First-principles data

Q: What does r2SCAN give for W3Co2Si (Fd-3m) (remark: the magnetic order is undecided)?
A: The maximum local magnetic moment is 1.21 μB, the magnetization is 0.45 T and the absolute DOS spin polarization at E_F is 19 %.

Task: estimate the r2SCANh result for Föppl-structure lithium peroxide.
Answer: calculated E_gap 4.08 eV
Experiment gives Li2O2 (P63/mmc) an optical gap of 3.0 eV (powder, 295 K, UV/Vis diffuse reflectance).

Task: estimate the r2SCAN result for CoPtO4 (P2/m).
Answer: mass density 9.13 g/cm³, energy relative to competing phases 17 meV atom⁻¹, E_coh 4.48 eV per atom and N(E_F) 0.45 per eV per atom

Q: What does r2SCAN+U give for Ba2MoF6 (Cmce)?
A: The cell volume per atom is 18.8 Å3/atom.

Task: estimate the r2SCAN+rVV10 result for CdZr2N2Cl4 (P63mc).
Answer: net magnetic moment μ 0.00 μB/atom

Task: estimate the r2SCAN linear response, Monte Carlo result for CaFe2S4 (Cccm).
Answer: antiferromagnetic ordering temperature T_N from linear-response exchange parameters 646 K

Q: What does r2SCAN+U give for ScCrF6 (P21/c)?
A: The maximum local magnetic moment is 2.41 μB, the magnetization is 0.00 T and the energy advantage of parallel spin alignment over the best alternative arrangement is -1 meV per magnetic atom.

Q: What does the Hubbard-I limit (on PBEsol, with multiplets scaled as the lanthanides' are) give for UNi4P2 (P42/mnm)?
A: The f-ion oxidation state (Hubbard-I) is 4 and the energy cost of promoting an electron from the occupied bands into the f states within Hubbard-I is 0.7 eV.

Task: estimate the r2SCAN+U result for ZnFeGaO4 (Imma).
Answer: mass density 5.73 g/cm³ and energy relative to competing phases 6 meV atom⁻¹

Task: estimate the BEEF-vdW against the same mixture result for Ba2Nb3O9 (P4/mmm) (compare: mixture).
Answer: ΔE vs. competing-phase mixture (BEEF-vdW) 25 meV atom⁻¹

Task: estimate the r2SCAN result for NaCo2ScO6 (Pmc21).
Answer: maximum local magnetic moment 0.61 μB, magnetization 0.25 T and energy advantage of parallel spin alignment over the best alternative arrangement 1 meV per magnetic atom

Task: estimate the r2SCAN result for RbCuCd3S4 (I-4m2).
Answer: mass density 4.51 g/cm³, energy relative to competing phases 190 meV atom⁻¹ and E_coh 2.84 eV per atom

Q: What does r2SCAN give for MgCoNi2B2 (P6222)?
A: The mass density is 6.31 g/cm³, the energy relative to competing phases is 12 meV atom⁻¹, the E_coh is 5.00 eV per atom and the N(E_F) is 0.18 per eV per atom.

Task: estimate the r2SCAN result for CoOsTaO6 (P42nm).
Answer: net magnetic moment μ 0.00 μB/atom

Q: What does HSE06 give for SrTcN3 (C2/c)?
A: The calculated E_gap is 2.58 eV.

Q: What does r2SCAN give for Ca7Mg6 (P6/mmm)?
A: The net magnetic moment μ is 0.00 μB/atom.

Q: What does r2SCAN+D4 give for GeCl3F (P21/c)?
A: The net magnetic moment μ is 0.00 μB/atom.

Q: What does PBEsol give for LaRu2P2 (I4/mmm)?
A: The net magnetic moment μ is 0.00 μB/atom.

Task: estimate the r2SCAN result for SrAlSbTe4 (Pmma).
Answer: cell volume per atom 36.6 Å3/atom

Task: estimate the r2SCAN result for thallium cadmium fluoride (TlCdF3) (P3m1).
Answer: mass density 7.36 g/cm³, energy relative to competing phases 84 meV atom⁻¹ and E_coh 3.33 eV per atom
In the lab, TlCdF3 (perovskite (cubic), Pm-3m) shows a density of 7.309 g/cm³ (298 K, X-ray).

Task: estimate the r2SCAN result for KAu3Sn2 (Cmcm).
Answer: cell volume per atom 28.5 Å3/atom

Q: What does r2SCAN give for La3Ti4O12 (Amm2)?
A: The calculated E_gap is 0.00 eV.

Task: estimate the r2SCAN+U result for Cs2LiCr3F10 (P-1).
Answer: cell volume per atom 15.7 Å3/atom

Q: What does r2SCAN+rVV10 give for K2RuBr6 (C2/m)?
A: The maximum local magnetic moment is 1.38 μB, the magnetization is 0.00 T and the energy advantage of parallel spin alignment over the best alternative arrangement is -19 meV per magnetic atom.

Task: estimate the HSE06 result for PbSn2IF5 (Cm).
Answer: calculated minimum direct band gap 3.66 eV

Q: What does r2SCAN give for Ti2OTe2 (I4/mmm)?
A: The formation energy is -1.67 eV per atom.

Task: estimate the DD-r2SCANH with spin-orbit coupling result for nitrosyl iodide (NOI) (Pnma).
Answer: calculated E_gap 1.88 eV

Task: estimate the r2SCAN result for Gd6InSn (Fm-3m).
Answer: formation energy -0.47 eV per atom

Task: estimate the r2SCAN result for LiLuPb (Pnma).
Answer: formation energy -0.57 eV per atom

Q: What does r2SCAN give for rubidium ruthenate (Rb2RuO4) (Pnma)?
A: The net magnetic moment μ is 0.00 μB/atom.

Task: estimate the PBE result for Hf4Os7Sb6 (Im-3m).
Answer: net magnetic moment μ 0.00 μB/atom

Q: What does r2SCAN+U give for K2AgMnCl6 (I4/m)?
A: The net magnetic moment μ is 0.40 μB/atom.